At the GGA-PBE level, monoclinic NaAgF2 in Pm shows a theoretical widest DOS gap near the Fermi level EF of 0.717 eV and a theoretical highest occupied to lowest unoccupied eigenvalue gap of 0.717 eV. According to GGA-PBE, orthorhombic PdSeS in Pca21 (remark: doubtful: it relaxed to a cell whose proportions differ from the given one's by over 8%) has a theoretical widest DOS gap near the Fermi level EF of 0.448 eV and a theoretical highest occupied to lowest unoccupied eigenvalue gap of 0.448 eV. Experiment gives PdSeS (PdS2 type) a band gap of 0.65 eV. According to DFT-LDA, a neutral S vacancy defect (Vac_S) in cubic CaSO4 in F-43m (24-atom supercell) has a theoretical widest DOS gap near the Fermi level EF of 2.299 eV and a theoretical highest occupied to lowest unoccupied eigenvalue gap of 2.195 eV. At the GGA-PBEsol level, monoclinic In2GaAl3N6 in Cm shows a theoretical widest DOS gap near the Fermi level EF of 1.670 eV and a theoretical highest occupied to lowest unoccupied eigenvalue gap of 1.670 eV. According to PBE+D3, a neutral O vacancy defect (Vac_O) (site 9 of 10) in kyanite (Al2SiO5) (32-atom supercell) has a theoretical widest DOS gap near the Fermi level EF of 4.216 eV and a theoretical highest occupied to lowest unoccupied eigenvalue gap of 4.216 eV. As measured, undoped Al2SiO5 (kyanite, P-1) has a band gap of 9.4 eV (300 K, normal-incidence specular reflectance). At the r2SCAN meta-GGA level, monoclinic TiSiC2 in Cm shows a theoretical widest DOS gap near the Fermi level EF of 0.883 eV and a theoretical highest occupied to lowest unoccupied eigenvalue gap of 0.883 eV. According to r2SCAN+rVV10, Se substituting for S in CuBiSCl2 in Cmcm (1 in 6) has a theoretical widest DOS gap near the Fermi level EF of 0.855 eV and a theoretical highest occupied to lowest unoccupied eigenvalue gap of 0.855 eV. As measured, undoped CuBiSCl2 (Cmcm) has a band gap of 1.44 eV (polycrystal, optical transmission). At the GGA-PBEsol level, a neutral N vacancy defect (Vac_N) (next to 2 Si) in rhombohedral Zr3Si3N8 in R3 (28-atom supercell) (remark: doubtful) shows a theoretical widest DOS gap near the Fermi level EF of 0.729 eV. According to DFT-LDA, trigonal BaMg2P2 in P-3m1 has a theoretical widest DOS gap near the Fermi level EF of 1.039 eV and a theoretical highest occupied to lowest unoccupied eigenvalue gap of 1.039 eV. According to r2SCAN meta-GGA, a Ge-on-Ga substitution (Ge_Ga) in monoclinic InGaO3 in C2/m (1 out of 6) has a theoretical widest DOS gap near the Fermi level EF of 1.803 eV and a theoretical highest occupied to lowest unoccupied eigenvalue gap of 0.000 eV. Measurements on undoped InGaO3 (β-Ga2O3 type, C2/m) find a band gap of 3.3 eV (approximate). According to HSE06@PBE, a neutral Mg-on-Cd antisite (site 1 of 2) in Mg3Cd2Zn3Se8 in Cmm2 (32-atom cell) has a theoretical widest DOS gap near the Fermi level EF of 2.558 eV and a theoretical highest occupied to lowest unoccupied eigenvalue gap of 2.558 eV. According to HSE06 hybrid DFT, a Si-on-B substitution (Si_B) in tetragonal B2PN in P-4m2 (dopant: Si, 6.25%) has a theoretical widest DOS gap near the Fermi level EF of 0.716 eV and a theoretical highest occupied to lowest unoccupied eigenvalue gap of 0.000 eV. According to vdW-DF-C09, a neutral native Cd interstitial (Cd_i) in beta-CdIn2Se4 in I-4 (35-atom supercell) has a theoretical widest DOS gap near the Fermi level EF of 0.565 eV and a theoretical highest occupied to lowest unoccupied eigenvalue gap of 0.105 eV. Experiment gives undoped CdIn2Se4 (β, I-4) a band gap of 1.3 eV (indirect, absorption edge). According to PBE0, rhombohedral Zr3Sn3N8 in R-3m has a theoretical widest DOS gap near the Fermi level EF of 3.569 eV and a theoretical highest occupied to lowest unoccupied eigenvalue gap of 3.569 eV. At the PBE+D3(BJ) level, trigonal ordered AlP0.25As0.5Sb0.25 in P3m1 shows a theoretical widest DOS gap near the Fermi level EF of 0.522 eV and a theoretical highest occupied to lowest unoccupied eigenvalue gap of 0.522 eV. At the PBE0@PBE level, hexagonal Ba4Nb2O9 in P63/m shows a theoretical widest DOS gap near the Fermi level EF of 6.263 eV and a theoretical highest occupied to lowest unoccupied eigenvalue gap of 6.263 eV. According to PBE0, w-BN has a theoretical widest DOS gap near the Fermi level EF of 7.311 eV and a theoretical highest occupied to lowest unoccupied eigenvalue gap of 7.311 eV. Measurements on BN (phase not stated) find a band gap of 6.4 eV (300 K, indirect). At the LDA (VWN) level, hexagonal ordered In0.5Ga0.5S in P-6m2 shows a theoretical widest DOS gap near the Fermi level EF of 0.764 eV and a theoretical highest occupied to lowest unoccupied eigenvalue gap of 0.764 eV. According to B3LYP, monoclinic ordered Mg0.5Zn0.5O in Cm has a theoretical widest DOS gap near the Fermi level EF of 3.857 eV and a theoretical highest occupied to lowest unoccupied eigenvalue gap of 3.857 eV. When Mg0.5Zn0.5O (alloy) is measured, the band gap is 4.5 eV (film). At the SCAN level, tetragonal AlAsO4 in I-4 shows a theoretical widest DOS gap near the Fermi level EF of 4.970 eV and a theoretical highest occupied to lowest unoccupied eigenvalue gap of 4.970 eV. At the HSE06@PBE level, cubic CsAlO2 in Fd-3m shows a theoretical widest DOS gap near the Fermi level EF of 5.958 eV and a theoretical highest occupied to lowest unoccupied eigenvalue gap of 5.958 eV. According to GGA-PBEsol, orthorhombic Ga2AlP2As in Imm2 has a theoretical widest DOS gap near the Fermi level EF of 1.391 eV and a theoretical highest occupied to lowest unoccupied eigenvalue gap of 1.391 eV. At the GGA-PBEsol level, TiO2-II shows a theoretical widest DOS gap near the Fermi level EF of 2.636 eV and a theoretical highest occupied to lowest unoccupied eigenvalue gap of 2.636 eV. Experiment gives TiO2 (Pbcn) a band gap of 3.18 eV (powder, nanostructure, valence-loss EELS and UV-VIS diffuse reflectance). At the r2SCAN meta-GGA level, a N-on-C substitution (N_C) (4-fold site) in hexagonal HfC in P63mc (1 out of 16) shows a theoretical widest DOS gap near the Fermi level EF of 0.679 eV and a theoretical highest occupied to lowest unoccupied eigenvalue gap of 0.000 eV.